DFT results

## ZnGa2SiAs4 (space group I-42m), +2% biaxial strain in the (100) plane
OFR2 results
volume: 22.3 Å³ per atom

## ordered Mg₀.₅Zn₀.₅S₀.₅Se₀.₅ (space group P6₃mc), at a pressure of 4 GPa
DD-r²SCANH results
computed band gap: 3.95 eV

## ordered CsNa₀.₅Li₀.₅MnTe₂ (space group C222)
LC-ωPBE results
remark: not the ground state
computed band gap: 6.71 eV

## RuNi₃Si₈ (space group Pm3̄m), (001) in-plane biaxial strain of +2.4%, no out-of-plane cell relaxation
r²SCAN results
density of states within about 0.4 eV of the Fermi level: 0.231 states/eV per atom
mean in-plane stress, positive in tension: 7.609 GPa

## Sc₄S₇O (space group Cm)
r²SCAN results
hole mass (harmonic mean over directions): 0.772 m_e
highest zone-centre vibration of the computed cell: 684.8 cm⁻¹
energy of mixing from ScO2 and ScS2 in the C2/m structure: 84.35 meV/atom

## SrCa₂TeSe₂ (space group Cm)
HSE06 results
energy of formation: -2.08 eV per atom

## Li₂RuIn (space group F4̄3m)
r²SCAN results
density: 6.197 g/cm³
mean distance to the nearest neighbour: 2.714 Å
lattice constant a: 6.268 Å
mean distance from the Ru site to its 8 nearest neighbours: 2.714 Å

## Ga₃NAs₂ (space group I4̄m2)
GGA-PBEsol results
remark: without LO-TO splitting
top optical phonon: 436 cm⁻¹

## LiBa₄CuC₂O₁₀ (space group I4̄2m), uniaxial strain ε = -0.75% along [100]
r²SCAN results
lowest optical phonon at the zone centre (negative if imaginary): 59.52 cm⁻¹

## ordered Mg₀.₅Zn₀.₅O (space group C2/m), under uniaxial strain of -3% in the [010] direction, other dimensions fixed
HSEsol results
computed band gap: 4.06 eV
observed: Mg0.5Zn0.5O (alloy, P63mc): band gap = 4.5 eV (film)

## Mo₂Ag₂Cu (space group I4mm), uniaxial strain ε = +1.6% along [001]
mBEEF results
computed band gap: 0.00 eV

## Cd3HgS3Se (space group R3m)
r²SCAN results
density: 5.610 g/cm³
mean distance to the nearest neighbour: 2.565 Å
lattice constant a: 8.422 Å
lattice constant c: 10.31 Å
mean distance from the Hg site to its 4 nearest neighbours: 2.597 Å

## MnCu₂SiS₄ (space group Pmn2₁)
r²SCAN results
computed band gap: 1.24 eV

## gamma-TiCu, +3% isotropic strain within the (110) plane
optB88-vdW results
density of states within about 0.2 eV of the Fermi level: 0.631 states/eV per atom
mean Fermi velocity: 3.794 10⁵ m/s
energy relative to the unstrained cell: 17.59 meV/atom
mean in-plane stress, positive in tension: 6.488 GPa

## ordered MgS₀.₂Se₀.₂Te₀.₆ (space group R3m), uniaxial strain ε = +1.6% along [0001]
HSE06 results
computed band gap: 2.42 eV

## LuIr₄Au (space group F4̄3m)
WC results
computed band gap: 0.00 eV